Formula & Symmetry & System & Theory & Calculated smallest direct gap [eV] & experiment \\
\hline
tetragonal GaAl2P2As & I-4m2 & - & HSE06 hybrid DFT & 2.502 & - \\
rhombohedral strontium hafnate & R-3 & lattice fixed to that of CaHfO3 & DD-RSH-CAM & 8.023 & SrHfO3 (Pnma): band gap = 6.1 eV (film, spectroscopic ellipsometry) \\
rhombohedral ordered In0.8Ga0.2P & R3m & - & GGA-PBEsol & 0.470 & In0.8Ga0.2P (alloy, F-43m): band gap = 1.54 eV (single crystal, 300 K, direct, absorption) \\
Cs2Ga2BrCl5 & P1 & +2% biaxial strain in the (001) plane & GGA-PBEsol & 3.519 & - \\
monoclinic cadmium metatantalate & C2/m & - & r2SCAN meta-GGA & 4.378 & - \\
trigonal Ca3Se2Te & P-3m1 & - & HSE06 hybrid DFT & 3.253 & - \\
orthorhombic ZnBiI & Cmcm & ε = +1.6% along [001], all other strain components zero & HSE06+D3(BJ) & 0.416 & - \\
cubic Cs2RbRhCl6 & Fm-3m & under +3% shear between [110] and [001] & HSE06 hybrid DFT & 3.507 & - \\